First-principles data

compound  space group  system  method  remark  ω$_{max}$(Γ) [cm^-1]  measured
cubic VNiSi  F-43m  -  GGA-PBE  without LO-TO splitting  321  -
zinc-blende gallium(III) arsenide  F-43m  +4.5% shear strain between [110] and [001]  PBE+D3  without LO-TO splitting  268  unstrained GaAs (F-43m): highest zone-centre phonon 269.1 cm⁻¹ (polycrystal, 295 K, micro-Raman)
Cd$_{2}$AsI  -  2D form, on the lattice of Cd2AsBr  GGA-PBE  without LO-TO splitting  209  -
Cu4ICl3  P-43m  -1% biaxial strain in the (111) plane  MACE-MPA-0 (machine-learned potential)  without LO-TO splitting  200  -